First-principles data

zinc-blende GaSb [F-43m], +1.5% biaxial strain in the (001) plane by MACE-MPA-0 (machine-learned potential) (remark: without LO-TO splitting) -> ω_max(Γ) 196 cm-1; vs measured: unstrained GaSb (zinc blende, F-43m): highest zone-centre phonon 225.6 cm⁻¹ (Raman scattering)
MgSnZn2O4 [P3m1] by SevenNet-l3i5 (machine-learned potential) (remark: without LO-TO splitting) -> ω_max(Γ) 545 cm-1
B2AsSb [P-4m2] by DFT (PBE) (remark: without LO-TO splitting) -> ω_max(Γ) 659 cm-1
ordered W0.5Mo0.5 [Cmmm] by DFT (PBE) (remark: without LO-TO splitting) -> ω_max(Γ) 244 cm-1